Computed values

| Compound | Symmetry | Case | expt. | Theory | Remark | Result |
|---|---|---|---|---|---|---|
| HfAu₈ | I4/mmm, No. 139 | - | - | HSE06 hybrid DFT | - | electronic DOS in a window of about ±0.2 eV centered on the Fermi energy 0.362 states/eV per atom |
| BaGa2B2O7 | Cmcm | - | volume 12.36 Å³/atom (diffraction) | r2SCAN meta-GGA | - | atomic volume 12.4 Å³ per atom |
| Ta₂Nb₂CN₃ | Cm, No. 8 | -1% uniaxial strain along [100] | - | r2SCAN meta-GGA | - | atomic volume 10.7 Å³ per atom |
| Mg2Cd3ZnS6 | P2/m | -3% uniaxial strain along [001] | - | HSE06@PBE | doubtful: the cell's symmetry or starting geometry may have kept it from a lower structure | calculated lowest direct bandgap 1.801 eV |
| K3ScH2F4 | C2/m | - | - | DFT (PBEsol) | - | formation energy per atom -2.31 eV/atom |
| Sc₂MnCuC | P4/mmm, No. 123 | - | - | DFT (PBEsol) | not the ground state; doubtful; without LO-TO splitting | highest phonon wavenumber at q = 0 (without LO–TO splitting) 809 cm^-1 |
| 2H-TaS₂ | - | +2.4% uniaxial strain along [1-100] | - | OFR2 | - | electronic DOS in a window of about ±0.2 eV centered on the Fermi energy 0.807 states/eV per atom |
| Zn8SeTe7 | R3m | - | - | DFT (PBEsol) | - | formation energy per atom -0.42 eV/atom |
| Ba₂AlO₃Br | P4/nmm, No. 129 | - | - | r2SCAN meta-GGA | - | hole effective mass mh* harmonically averaged over directions 1.544 m0; VRH shear modulus G 28.88 GPa; Young's modulus (Voigt–Reuss–Hill average) 69.86 GPa; elastic constant C11 112.6 GPa; elastic constant C12 72.18 GPa |
| Cd6Si2NF | Fm-3m | on the lattice of Ca6Si2NF | - | LAK | - | electronic DOS in a window of about ±0.2 eV centered on the Fermi energy 0.353 states/eV per atom |
| Pd₆PTe₂ | I4mm, No. 107 | - | - | r2SCAN meta-GGA | - | density ρ 9.326 g cm⁻³; average nearest-neighbor distance 2.629 angstrom; lattice constant a 4.079 angstrom; avg. NN distance at the P site (12 neighbors) 2.765 angstrom |
| Ga₃PAsSb | P3m1, No. 156 | - | - | r2SCAN meta-GGA | - | formation energy per atom -0.34 eV/atom |
| SrAg₃Al₂ | P6/mmm, No. 191 | +1.5% uniaxial strain along [0001] | - | MACE-MPA-0 (machine-learned potential) | - | E_strain 1.035 meV atom⁻¹; axial stress under uniaxial loading (tensile positive) 1.036 GPa |
| ordered Ti₀.₅Zr₀.₅O₂ | C2/m, No. 12 | +3% uniaxial strain along [001] | - | DFT (PBEsol) | - | atomic volume 13.4 Å³ per atom |
| Ca₄Cu₄TeSSe₄ | P-1, No. 2 | - | - | MACE-MPA-0 (machine-learned potential) | - | bulk modulus B 47 GPa |
| FePdNi | I4mm, No. 107 | - | - | AM05 | - | net magnetization 1.26 Bohr magnetons per atom |
| LaNiNb₂O₇Cl | P4/mmm, No. 123 | - | - | PBEsol+SOC | - | calculated band-gap energy 0.00 eV |
| In₃PAsSb | Pm, No. 6 | -3.6% uniaxial strain along [100] | - | r2SCAN meta-GGA | doubtful | k (589 nm) 0.988 |
| Ag₂Al₂STe₃ | Pc, No. 7 | P1 order with 42% unlike pairs | - | DFT-LDA | - | hole effective mass mh* harmonically averaged over directions 0.293 m0 |
| Ruddlesden–Popper Sr₃V₂O₇ | - | +3.6% uniaxial strain along [100] | - | DFT (PBEsol) | doubtful | E_strain 10.82 meV atom⁻¹; axial stress under uniaxial loading (tensile positive) 7.540 GPa |
| MnPt₇ | Cmmm, No. 65 | +1.5% biaxial strain in the (001) plane, other dimensions held | - | mBEEF | - | net magnetization 0.60 Bohr magnetons per atom |
| FePbGe | P4₂/mcm, No. 132 | - | - | MACE-MPA-0 (machine-learned potential) | - | frequency of the highest optical mode at Γ in the computed cell 182.7 cm^-1; relative energy E_rel (reference: Ima2 ordering) 22.90 meV atom⁻¹ |
| ordered HgSe₀.₁₂₅Te₀.₈₇₅ | Pmm2, No. 25 | - | - | DFT (PBEsol) | - | atomic volume 33.8 Å³ per atom |
| ZnIn₅ | Cmmm, No. 65 | - | - | HSE06 hybrid DFT | doubtful: it includes the strain energy of another functional's geometry | formation energy per atom 0.05 eV/atom |
| Ni₂GeS₄ | Fd-3m, No. 227 | +3% biaxial strain in the (001) plane | - | r2SCAN meta-GGA | - | electronic DOS in a window of about ±0.4 eV centered on the Fermi energy 0.690 states/eV per atom; average in-plane stress (tensile positive) 1.911 GPa |
| ZrTa2WC4 | C2/m | - | - | HSE06 hybrid DFT | - | calculated band-gap energy 0.00 eV |
| BaLaO | P4/nmm | - | - | r2SCAN+rVV10 | - | electronic DOS in a window of about ±0.2 eV centered on the Fermi energy 1.157 states/eV per atom |
| Sb4SSeTe4 | - | sheet, -1% uniaxial strain along a shortest lattice vector | - | DFT (PBEsol) | - | hole effective mass mh* harmonically averaged over directions 0.293 m0; E_strain 0.554 meV atom⁻¹; in-plane uniaxial stress (+ tensile, − compressive) -0.591 N/m |
| Ag₃BiSe₄ | P-43m, No. 215 | - | - | DFT (PBEsol) | - | atomic volume 27.3 Å³ per atom |
| BaCuSeF | P4/nmm | on the lattice of BaCuTeF | - | DFT (PBEsol) | doubtful | εs 23.8 |
| MnFePtNi | Pmmm, No. 47 | - | - | TPSS | - | net magnetization 0.00 Bohr magnetons per atom |
| La₂AgAuIn₄ | Amm2, No. 38 | - | - | SG4 | - | electronic DOS in a window of about ±0.2 eV centered on the Fermi energy 0.449 states/eV per atom |